[r2SCAN+rVV10] tetragonal ordered CuGa0.5Al0.5Te2 [I-4, No. 82] (remark: without LO-TO splitting): top optical phonon = 308 cm-1
[DFT-r2SCAN] tetragonal BiNbO4 [I4_1/a, No. 88] (remark: without LO-TO splitting): top optical phonon = 785 cm-1; vs experimental value: BiNbO4 (Pnna): highest zone-centre phonon 894 cm⁻¹ (powder, Raman scattering at room temperature)
[DFT-r2SCAN] monoclinic Y2Mo4O15 [P2_1/c, No. 14] (remark: without LO-TO splitting): top optical phonon = 985 cm-1
[DFT-r2SCAN] Li2ZnGeO4 [Pc] (remark: without LO-TO splitting): top optical phonon = 751 cm-1
[DFT-r2SCAN] rhombohedral SrZnCr2O8 [R-3, No. 148] (remark: without LO-TO splitting): top optical phonon = 959 cm-1
[DFT-r2SCAN] tetragonal Mn2GaGe [I4mm, No. 107] (remark: without LO-TO splitting): top optical phonon = 261 cm-1
[r2SCAN+rVV10] hexagonal AgBiSeS [P6_3mc, No. 186] (remark: has imaginary modes; without LO-TO splitting): top optical phonon = 301 cm-1
[DFT-r2SCAN] tetragonal DyCu4Al8 [I4/mmm, No. 139] (remark: without LO-TO splitting): top optical phonon = 390 cm-1
[DFT-r2SCAN] orthorhombic Sr2ScGaO5 [Ima2, No. 46] (remark: without LO-TO splitting): top optical phonon = 738 cm-1
[DFT-r2SCAN] tetragonal RhSnSbO6 [P4_2nm, No. 102] (remark: without LO-TO splitting): top optical phonon = 768 cm-1
[DFT-r2SCAN] RbMnH3 [P63/mmc] (remark: has imaginary modes; without LO-TO splitting): top optical phonon = 1144 cm-1
[DFT-r2SCAN] cubic Zr6Pd7Al16 [Fm-3m, No. 225] (remark: without LO-TO splitting): top optical phonon = 381 cm-1
[r2SCAN+rVV10] rhombohedral Ba3SeF3 [R-3, No. 148] (remark: without LO-TO splitting): top optical phonon = 239 cm-1
[r2SCAN+U] FrTlNiF6 [Imma] (remark: has imaginary modes; without LO-TO splitting): top optical phonon = 536 cm-1
[DFT-r2SCAN] hexagonal SiO2 [P6_322, No. 182] (remark: has imaginary modes; without LO-TO splitting): top optical phonon = 1269 cm-1; vs experimental value: SiO2 (rutile (stishovite), P42/mnm): highest zone-centre phonon 967 cm⁻¹ (Raman scattering)
[DFT-r2SCAN] Sr2BiRuO6 [C2/m] (remark: has imaginary modes; without LO-TO splitting): top optical phonon = 674 cm-1
[r2SCAN+rVV10] trigonal SrMg2Bi2 [P-3m1, No. 164] (remark: without LO-TO splitting): top optical phonon = 235 cm-1
[r2SCAN+U] trigonal NiGeTeO6 [P-31c, No. 163] (remark: without LO-TO splitting): top optical phonon = 744 cm-1
[DFT-r2SCAN] orthorhombic Nb2Pt3S8 [Pbam, No. 55] (remark: without LO-TO splitting): top optical phonon = 407 cm-1
[r2SCAN+rVV10] tetragonal EuBr2 [P4/n, No. 85] (remark: without LO-TO splitting): top optical phonon = 162 cm-1
[DFT-r2SCAN] LaRuGe [P4/nmm] (remark: without LO-TO splitting): top optical phonon = 244 cm-1
[DFT-r2SCAN] HfSb [P213] (remark: without LO-TO splitting): top optical phonon = 194 cm-1
[DFT-r2SCAN] monoclinic Rb2Ti6O13 [C2/m, No. 12] (remark: without LO-TO splitting): top optical phonon = 901 cm-1
[DFT-r2SCAN] hexagonal Ta3Se4 [P6_3/m, No. 176] (remark: without LO-TO splitting): top optical phonon = 262 cm-1